compound  space group  case  measured  theory  computed VBM–CBM gap [eV]
Ba2Ta2O7  Imma  +0.75% biaxial strain in the (010) plane  -  HSE06@PBE  4.81
titanium disilicide  Fm-3m, cubic  -  TiSi2 (ε): band gap = 0 eV (metallic, no gap)  LDA+SOC  0.00
cadmium telluride  -  -  band gap = 1.4 eV (zincblende)  DFT-HSE06  1.29
SrCaTi2O6  P4/mmm, tetragonal  -  -  HSE03  3.14
magnesium orthosilicate  Pbam, orthorhombic  -  Mg2SiO4 (forsterite, olivine, Pnma): band gap = 8.8 eV (approximate)  HSE06@PBE  6.47
orthorhombic SiSe2  Ibam  +3% biaxial strain in the (100) plane  unstrained SiSe2 (phase not stated): band gap = 2.4 eV  PBEsol+D3(BJ)  1.69
SnS  -  sheet  -  DFT-PBEsol  1.26
ScAlN2  P4/mmm, tetragonal  -  -  DFT-r2SCAN  1.18
AlGa3O6  R3, rhombohedral  on the lattice of Sc3AlO6  Al0.5Ga1.5O3 (alloy, monoclinic beta, C2/m): band gap = 5.15 eV (film, XPS energy loss onset)  DFT (LDA)  2.05
Lu2NAs  P3m1  -  -  DFT-r2SCAN  1.24
AgHgAsS3  Cc  +1% biaxial strain in the (001) plane  unstrained AgHgAsS3 (Cc): optical gap = 1.9 eV (at an unstated temperature)  HSE06@PBE  2.01
SiAsCl  Ima2, orthorhombic  -  -  PBE+D3(BJ)  1.05